Calculated properties

[GFN1-xTB (tight binding)] SiC (P-4m2), +1% biaxial strain in the (001) plane: cell volume per atom = 11.4 Å³ per atom; vs lab value: unstrained SiC (R3m): volume 10.36 Å³/atom (diffraction)
[CHGNet 0.3.0 (machine-learned potential)] Mn2Ge (P63/mmc), +1.5% biaxial strain in the (0001) plane: cell volume per atom = 13.2 Å³ per atom
[rev-vdW-DF2] ReSnNb₂Se₈ (Cm, no. 8), +2.25% uniaxial strain parallel to [010]: cell volume per atom = 22.8 Å³ per atom
[PBEsol] InCuAg₂S₄ (I4̄2m, no. 121), +0.8% (001) biaxial strain: cell volume per atom = 21.4 Å³ per atom
[r2SCAN] HfAg₂MgSe₄ (I4̄, no. 82): cell volume per atom = 27.3 Å³ per atom
[LDA] Y2CuAgO4 (P-6m2): cell volume per atom = 15.3 Å³ per atom
[LDA] CoMo₃V₄ (P4/mmm, no. 123) (remark: doubtful): cell volume per atom = 13.1 Å³ per atom
[LDA] Ti2CoPd2Si4 (P-3m1), +0.8% uniaxial strain along [11-20]: cell volume per atom = 14.9 Å³ per atom